DFT results

GaAl2B2P5 in R3m, keeping the GaAl2B2As5 lattice
functional: GGA-PBEsol
calculated minimum direct band gap: 0.728 eV

CTe2 in P42/mnm
functional: DD-RSH-CAM
calculated minimum direct band gap: 2.403 eV

Ti3Pt2NiSi3 in Imm2
functional: DFT-LDA
calculated minimum direct band gap: 0.898 eV

C12H8AuN5O3 in C2
functional: HSE06+D3
calculated minimum direct band gap: 2.753 eV

AlGa3Sb2As2 in R3m
functional: HSE06 hybrid DFT
calculated minimum direct band gap: 0.410 eV

C4H5NO4S in P-1, (001)-plane biaxial strain: +4.5%, cell clamped out of plane
functional: B3LYP
calculated minimum direct band gap: 5.436 eV

SiCl3 in R-3, biaxial ε∥ = -2.4%, (0001) plane
functional: r2SCAN+D3(BJ)
calculated minimum direct band gap: 5.692 eV

C5H9NO6S in P-1, ε = +3% along [001], all other strain components zero
functional: DFT-LDA
calculated minimum direct band gap: 3.125 eV

Be6CdHgS8 in F-43m
functional: SCAN
calculated minimum direct band gap: 2.791 eV

B2AsBi in R3m
functional: revPBE0
remark: doubtful
calculated minimum direct band gap: 1.573 eV

C8H18N2Te4 in C2/m, biaxial ε∥ = -0.75%, (100) plane
functional: HSE12
calculated minimum direct band gap: 2.018 eV
harmonic mean of the directional hole effective masses: 0.951 m0

ordered CdS0.75Te0.125Se0.125 in Pm
functional: B3LYP
calculated minimum direct band gap: 2.138 eV
median photon energy of the optical transitions: 6.633 eV

Ag2POF5 in Imm2, keeping the Ag2AsOF5 lattice
functional: r2SCAN meta-GGA
calculated minimum direct band gap: 2.334 eV

Zr3Pt2NiGe3 in P3m1, biaxial ε∥ = -0.5%, (11-20) plane
functional: HSE06 hybrid DFT
calculated minimum direct band gap: 1.804 eV
harmonic mean of the directional hole effective masses: 0.427 m0
E_strained − E_unstrained: 0.831 meV/atom
average in-plane normal stress (+ tensile, − compressive): -1.449 GPa

AgSbS2 in Pnma, at 3 GPa
functional: GGA-PBEsol
calculated minimum direct band gap: 1.319 eV
lab value: AgSbS2 (miargyrite, monoclinic, Cc) at ambient pressure: band gap 1.72 eV (powder, diffuse reflectance spectroscopy)

NaSb3O4Br2 in Amm2
functional: HSE06 hybrid DFT
calculated minimum direct band gap: 3.427 eV
harmonic mean of the directional hole effective masses: 0.962 m0